Computed values

Crystal; Symmetry; System; Method; Remark; Result; lab value
MgGa₂SiN₄; I4̄2m; temperature: 300; GGA-PBEsol; -; "largest principal value of the PBEsol BTE lattice thermal conductivity tensor at 300 K 82.86 W/mK; PBEsol-BTE mean phonon thermal conductivity at 300 K neglecting phonon-isotope scattering 84.87 W/mK; PBEsol-BTE ratio of four-phonon to total scattering for heat-transporting modes at T = 300 K 2.3 %; Λ_50 (PBEsol phonon BTE, 300 K) 289.6 nm; PBEsol lattice thermal conductivity κ_a at T = 300 K from the Peierls–Boltzmann equation 82.86 W/mK; BTE-calculated LTC parallel to the b axis at 300 K using the PBEsol functional 82.86 W/mK"; -
ZrW₂; Fd3̄m; -; r²SCAN; -; average volume per atom 18.5 Å³ per atom; volume 18.40 Å³/atom (diffraction)
K₂PtBr₄; P4/mmm; -; HSE06; -; calculated smallest valence-to-conduction band separation at the same k-point 2.85 eV; -
ScZr₃; P6₃/mmc; -; r²SCAN; -; ΔH_f -0.01 eV per atom; -
Ba₂CuS₃; Immm; -; r²SCAN; -; "density ρ 4.46 g/cm³; energy relative to competing phases 41 meV/atom; atomisation energy per atom 4.48 eV per atom; density of states at the Fermi energy 0.11 per eV per atom"; -
Sr₂TaN₃; C2/c; -; HSE06; -; calculated electronic band gap 3.53 eV; -
TiSbO₄; P1̄; -; r²SCAN; -; "elastic shear modulus 69 GPa; elastic modulus 178 GPa"; -
Ca₃Hg; Pnma; -; r²SCAN; the magnetic order is undecided; magnetic moment per atom 0.01 Bohr magnetons per atom; -
Ba4Au3Ga; Pmm2; -; Meep, on r²SCAN+rVV10; -; "wire-grid polarizer extinction ratio at 193 nm 5.9 dB; TM transmittance of the wire-grid polarizer at 193 nm 19 %"; -
Ba₂Fe₃F₁₀; P2₁/c; -; r²SCAN+U; -; bulk elastic modulus 67 GPa; -
CsSmTe2; P63/mmc; -; r²SCAN+rVV10; 4f levels left out; calculated electronic band gap 1.55 eV; -
Ti₂Ni₂In; P4₂/mnm; -; Meep, on r²SCAN; -; "wire-grid polarizer extinction ratio at 365 nm 31.1 dB; TM transmittance of the wire-grid polarizer at 365 nm 66 %"; -
BaMgF₄; Cmc2₁; -; Boltzmann equation in r²SCAN; -; "proportion of κ_L due to wave-like phonon tunnelling at 300 K (Boltzmann equation, r2SCAN) 26.01 %; anisotropy factor κ_lat(max)/κ_lat(min) at T = 300 K from the BTE with the r2SCAN meta-GGA 1.58; lattice thermal conductivity along the least conductive direction at 300 K (BTE, r2SCAN) 1.26 W/mK; r2SCAN BTE mode-averaged phonon linewidth normalized by frequency at 300 K 6.02 %; average κ_L (r2SCAN, 300 K) 1.69 W/mK"; -
MgTaN₂; I4₁/amd; -; r²SCAN; -; "spin polarization of the current (negative for minority spin) 0.00 %; ω_p,min over all directions 2.83 eV; plasma frequency maximized over polarization directions 6.47 eV; ρλ product 12.8 10⁻¹⁶ Ω m²; ρ × λ (best axis) 9.5 10⁻¹⁶ Ω m²; resistivity–mean free path product along the least favorable axis 41.9 10⁻¹⁶ Ω m²"; -
Ca4SeS3; Pm-3m; -; HSE06; -; "calculated smallest valence-to-conduction band separation at the same k-point 3.30 eV; calculated SOC-corrected band gap 3.23 eV; density ρ 2.91 g/cm³; energy relative to competing phases 13 meV/atom"; -
Y6GaSi2; P-62m; -; GGA-PBEsol; -; "elastic shear modulus 31 GPa; elastic modulus 81 GPa"; -